## BiH2NbO6 (R-3, no. 148)
DFT (PBE) results
volume: 9.8 Å³ per atom

## LaScO3 (P3m1), at 4.5 GPa
DFT (PBEsol) results
volume: 13.1 Å³ per atom
experiment: LaScO3 (Pnma) at ambient pressure: volume 13.31 Å³/atom (diffraction)

## lithium nitrate (LiNO3) (R-3c, no. 167), uniaxial strain ε = +1% along [11-20]
PBEsol+D3(BJ) results
volume: 9.3 Å³ per atom

## As3Cu8Sb (Amm2, no. 38)
r2SCAN meta-GGA results
volume: 14.6 Å³ per atom